Calculated properties

We ran PBE on antifluorite K₂Te (+1.8% shear deformation between [001] and [110]) (remark: without LO-TO splitting) and found that its highest phonon wavenumber at q = 0 (without LO–TO splitting) is 107 cm-1.
When trigonal LaYO₃ (P3m1, No. 156) (+1% (0001) biaxial strain) is calculated with GW (G₀W₀@PBE), the calculated Eg (direct) is 5.999 eV.
When trigonal Sn₃N₄ (P31c, No. 159) is calculated with PBEsol, the C33 is 186.3 GPa and the C44 is 42.56 GPa.
We ran mBJ on trigonal LuYO₃ (P3m1, No. 156) ([112̄0] axis strained uniaxially by +1%) and found that its calculated Eg (direct) is 6.440 eV.
When tetragonal Pb₂TiMnO₆ (P4/mmm, No. 123) is calculated with PBE, the N(E) within ~0.2 eV of EF is 0.157 states/eV per atom, the spin polarisation in the vicinity of the Fermi level is 92.23 % and the largest single-site spin moment (m_max) is 2.726 μB.
When cubic AlSb ([111] axis strained uniaxially by +0.5%) is calculated with HSE06, the calculated Eg (direct) is 2.300 eV. Measurements on unstrained AlSb (F-43m) find a smallest direct gap of 2.3 eV.
When wurtzite ZnO (P6₃mc, No. 186) is calculated with PBE+SOC, the lowest Γ-point phonon frequency excluding acoustic modes (imaginary reported as negative) is 114.4 cm-1.
When monoclinic Ga₃AlN₄ (Cm, No. 8) (uniaxially strained by +2.4% along [001], zero transverse strain) is calculated with PBEsol, the average nearest-neighbour interatomic distance is 1.935 Å, the minimum first-shell distance around N is 1.915 Å and the first-shell N bond distance (max.) is 1.979 Å.
When orthorhombic Sc₂GaN₃ (Immm, No. 71) is calculated with PET-OMat-S (machine-learned potential), the ΔEf is -1.28 eV per atom.
When cubic PbSiO₄ (F4̄3m, No. 216) is calculated with HSE06, the calculated Eg (direct) is 2.457 eV.
We ran BLYP on tetragonal FePtPd₆ (P4/mmm, No. 123) and found that its net magnetization is 0.63 Bohr magnetons per atom.
We ran SevenNet-l3i5 (machine-learned potential) on tetragonal PtAgIn₄ (P4/mmm, No. 123) and found that its ΔEf is -0.16 eV per atom.